Calculated properties

r2SCAN run on ordered Cs0.5Rb0.5Ag3Te2 (No. 12), +1.6% uniaxial strain along [001] (remark: doubtful: the result may have an error that comes from the set-up or the analysis) finished: hole mass (harmonic mean over directions) = 0.552 m_e
r2SCAN+D3(BJ) run on C6H18Si2S (No. 15) (remark: doubtful) finished: hole mass (harmonic mean over directions) = 6.066 m_e
HSE06 run on wurtzite MnSe (remark: not the ground state) finished: hole mass (harmonic mean over directions) = 0.364 m_e, largest spin moment on one atom = 4.560 μB
PBEsol run on BaAl2Hf2O8 (No. 147), on the lattice of BaAl2Ti2O8 finished: hole mass (harmonic mean over directions) = 3.920 m_e, shear modulus (Hill average) = 16.31 GPa, Young's modulus (Hill average) = 46.59 GPa, elastic constant C11 = 138.5 GPa, elastic constant C12 = 98.37 GPa
PBEsol run on MgZrSi2O7 (C2) finished: hole mass (harmonic mean over directions) = 2.439 m_e
PBEsol run on ordered Hg0.2Cd0.8S0.2Se0.8 (No. 160), on the lattice of HgZn4SSe4 (remark: doubtful: the gap is so narrow that the bands may be inverted) finished: hole mass (harmonic mean over directions) = 0.106 m_e
r2SCAN run on BeZn3Se4 (No. 215), -3% uniaxial strain along [001] finished: hole mass (harmonic mean over directions) = 0.377 m_e, energy relative to the unstrained cell = 3.559 meV/atom, uniaxial stress, positive in tension = -1.724 GPa
TPSS run on LaYSn2Sb2O12 (No. 157) finished: hole mass (harmonic mean over directions) = 3.145 m_e
r2SCAN+rVV10 run on C2Cl4N3P (No. 63), -1% uniaxial strain along [001] finished: hole mass (harmonic mean over directions) = 1.776 m_e, energy relative to the unstrained cell = 0.223 meV/atom, uniaxial stress, positive in tension = -0.393 GPa
PBEsol run on Cd6S5Te (No. 146), +1% uniaxial strain along [1-100] finished: hole mass (harmonic mean over directions) = 0.320 m_e, energy relative to the unstrained cell = 0.305 meV/atom, uniaxial stress, positive in tension = 0.461 GPa
vdW-DF-cx run on CdTlN3O6 (R3) finished: hole mass (harmonic mean over directions) = 1.528 m_e
r2SCAN+D3(BJ)+SOC run on Na5NpO6 (No. 12), +0.75% biaxial strain in the (100) plane (remark: doubtful) finished: hole mass (harmonic mean over directions) = 6.383 m_e
rVV10 run on C28H12F4N4O2S2 (No. 2), at 4 GPa (remark: doubtful: the cell isn't fully relaxed) finished: hole mass (harmonic mean over directions) = 0.788 m_e
r2SCAN run on CdHgZn6Te8 (Cm), -3% uniaxial strain along [010] finished: hole mass (harmonic mean over directions) = 0.273 m_e, energy relative to the unstrained cell = 5.286 meV/atom, uniaxial stress, positive in tension = -1.843 GPa
GLLB-SC run on Ga2SeTe2 (No. 44) finished: hole mass (harmonic mean over directions) = 0.417 m_e
rVV10 run on LiH4PCO3 (P21/c), +2.4% uniaxial strain along [010], other dimensions held (remark: doubtful) finished: hole mass (harmonic mean over directions) = 3.921 m_e
PBEsol run on 27H-SiC (No. 156), +1% biaxial strain in the (0001) plane finished: hole mass (harmonic mean over directions) = 0.621 m_e, energy relative to the unstrained cell = 3.764 meV/atom, mean in-plane stress, positive in tension = 5.726 GPa; vs expt.: unstrained SiC (alpha, wurtzite, P63mc): hole mass 1 m_e (300 K)
rVV10 run on C4H5NO3 (No. 19), at 1 GPa (remark: doubtful) finished: hole mass (harmonic mean over directions) = 6.386 m_e
HSE06 run on Cs2HAuI6 (No. 139) (remark: doubtful) finished: hole mass (harmonic mean over directions) = 1.523 m_e
SCAN+rVV10 run on ZrS3 (No. 11), -2.25% uniaxial strain along [001], other dimensions held finished: hole mass (harmonic mean over directions) = 0.722 m_e; vs expt.: unstrained ZrS3 (P21/m): hole mass 0.49 m_e (along a, nano-ARPES)
LDA run on RuN3O3I (No. 186), on the lattice of RuN3O3Br (remark: doubtful) finished: hole mass (harmonic mean over directions) = 2.805 m_e
TASK run on YAgSe2 (No. 113) finished: hole mass (harmonic mean over directions) = 0.548 m_e
LDA run on ZnY2GeN4 (No. 121) finished: hole mass (harmonic mean over directions) = 1.408 m_e, shear modulus (Hill average) = 27.51 GPa, Young's modulus (Hill average) = 77.31 GPa, elastic constant C11 = 164.3 GPa, elastic constant C12 = 122.4 GPa
r2SCAN+D3(BJ) run on C10H7F2N3O (P-1), at 2 GPa (remark: doubtful) finished: hole mass (harmonic mean over directions) = 1.876 m_e